DFT results

formula  symmetry  case  theory  remark  result  experiment
HfSnO4  Cmmm  ε_biax = -1.5% in the (001) plane  PET-OMat-S (machine-learned potential)  -  elastic strain energy 5.826 meV/atom; average in-plane normal stress (+ tensile, − compressive) -4.973 GPa  -
FePtNi2  R-3m  -  PET-OMat-S (machine-learned potential)  -  E_form 0.0 eV/atom  -
InGaS2  -  sheet, -0.5% biaxial strain in its plane  HSE06  doubtful  valence band maximum below the vacuum level 7.1 eV  -
δ-AuSn  P63/mmc  -  r2SCAN  -  a-axis length 4.359 Å; cell length c 5.600 Å; crystallographic density D_x 11.38 g cm⁻³; average distance from each atom to its closest neighbor 2.840 Å; minimum first-shell distance around Sn 2.880 Å; maximum distance from Sn to its first-shell neighbors 2.880 Å  a = 4.322, c = 5.523 Å (hP4), density 11.74 g/cm³ (δ, NiAs type)
LiScFe2O4  P4/mmm  -  optB88-vdW  doubtful: it includes the strain energy of another functional's geometry  E_form -2.2 eV/atom  -
HfTaN  Pm  -  PBEsol  -  E_form -1.2 eV/atom  -
CsKCl2  R-3m  +0.5% biaxial strain in the (0001) plane  MS2  -  elastic strain energy 0.005 meV/atom; average in-plane normal stress (+ tensile, − compressive) 0.102 GPa  -
BaHgPbSe3  P-6  P = 4 GPa  PBE  -  crystallographic density D_x 7.080 g cm⁻³; average distance from each atom to its closest neighbor 2.876 Å; minimum first-shell distance around Se 2.801 Å; maximum distance from Se to its first-shell neighbors 2.801 Å; ΔV/V_0 -28.16 %  -
Sm2NiPtO6  P2_1/c  -  PBE+U  -  atomic volume 12 Å^3/atom  -
In3GaP3As  R3m  under biaxial strain of +2% in the (0001) plane, other dimensions fixed  PBE  -  elastic strain energy 8.655 meV/atom; average in-plane normal stress (+ tensile, − compressive) 2.557 GPa  -
TaRuIrCo  Pmmm  -  vdW-DF  -  density of states within about 0.2 eV of the Fermi energy 0.841 states/eV per atom; mean Fermi speed 3.960 10⁵ m/s  -
rhombohedral Sb2Se3  -  -  LDA  without LO-TO splitting  highest phonon wavenumber at q = 0 (without LO–TO splitting) 207 cm-1  Sb2Se3 (orthorhombic Pbnm, Pnma): highest zone-centre phonon 213.3 cm⁻¹ (single crystal, Raman spectroscopy)